Benchmark for CdI2-type HfS2

Electronic dielectric constant. Calculations give 7.59 with r²SCAN+rVV10 shifted to the HSE06 gap, 7.39 with r²SCAN+D3(BJ)-ATM, 6.87 with HSE06, on the structure from r²SCAN+rVV10, 7.56 with r²SCAN with independent particles and HSE06's gap, 7.5 with r2SCAN meta-GGA, 6.87 with HSE06 hybrid DFT, 7.39 with HSE06+D3, 7.49 with r²SCAN and r²SCAN+rVV10, 7.49 with r²SCAN+rVV10 and r²SCAN, 9.72 with DFT-LDA and 9.033 with PBE+D3(BJ). Experiment gives 6.2 (in the basal plane), 5.3 (CdI2 type, in the basal plane, 298 K, infrared reflectance) and 6.3 (in the basal plane, FTIR micro-reflectance).

Highest zone-center phonon (calculated without LO-TO splitting). Calculations give 323.6 cm⁻¹ with PET-MAD-S 1.6+D3(BJ) (machine-learned potential), 336.6 cm⁻¹ with PET-OMAD-S+D3(BJ) (machine-learned potential), 328.1 cm⁻¹ with rev-vdW-DF2, 335 cm⁻¹ with r²SCAN+rVV10, 316.6 cm⁻¹ with vdW-DF2, 333.6 cm⁻¹ with MACE-MPA-0+D3(BJ) (machine-learned potential), 335.5 cm⁻¹ with DFT-LDA, 338.8 cm⁻¹ with r²SCAN+D3(BJ), 336 cm⁻¹ with HSE06+D3, 321.5 cm⁻¹ with rVV10, 334.1 cm⁻¹ with r²SCAN+D3(BJ)-ATM, 328.6 cm⁻¹ with optB88-vdW, 303 cm⁻¹ with CHGNet 0.3.0+D3(BJ) (machine-learned potential) and 333.3 cm⁻¹ with PBE+D3(BJ). In the lab it is 340.2 cm⁻¹ (1T, 300 K, Raman scattering), 336 cm⁻¹ (single crystal, Raman scattering) and 338 cm⁻¹ (Raman at room temperature).

Lattice constant c. Calculations give 5.864 Å with r²SCAN+D3(BJ), 5.827 Å with rev-vdW-DF2, 5.88 Å with r²SCAN+rVV10, 5.756 Å with PBE+D3(BJ), 6.023 Å with HSE06+D3 and 5.853 Å with rVV10. Measurements give 5.862 Å (CdI2-type layered hexagonal, single crystal, X-ray diffraction).

Density. Calculations give 5.89 g/cm³ with r²SCAN+D4, 6.08 g/cm³ with rev-vdW-DF2, 6 g/cm³ with r²SCAN+rVV10, 6.18 g/cm³ with vdW-DF-cx, 6.08 g/cm³ with optB86b-vdW, 6.14 g/cm³ with vdW-DF3-opt2, 6.32 g/cm³ with HSE06+D3, 6.054 g/cm³ with r²SCAN+D3(BJ) and 6.229 g/cm³ with PBE+D3(BJ). Experiment gives 6.03 g/cm³ (hexagonal, theoretical density), 6.18 g/cm³ (pycnometry) and 6 g/cm³ (hexagonal).

Static dielectric constant. Calculations give 25.2 with r²SCAN and r²SCAN+rVV10, 24.1 with r2SCAN meta-GGA, 25.2 with r²SCAN+rVV10, 30.07 with PBE+D3(BJ), 25.23 with r²SCAN+D3(BJ)-ATM and 23.4 with HSE06+D3. Measurements give 23.1 (in the basal plane, infrared reflectivity) and 20.5 (CdI2 type, in the basal plane, 298 K, infrared reflectance).

Band gap. Calculations give 1.61 eV with mBJ, 1.71 eV with HSE06 hybrid DFT, 2.18 eV with GW (G0W0@r²SCAN), 1.60 eV with HSE06+D3, 0.67 eV with DFT-LDA, 2.49 eV with PBE0, 2.78 eV with M05, 0.85 eV with DFT (PBE), 1.36 eV with r²SCAN+D3(BJ), 1.79 eV with GW (G0W0@PBE), 2.11 eV with M06-SX, 2.76 eV with r²SCAN0, 1.68 eV with GW (G0W0@PBEsol) and 1.82 eV with GLLB-SC. In the lab it is 2.0 eV (indirect), 1.9 eV and 1.96 eV (indirect).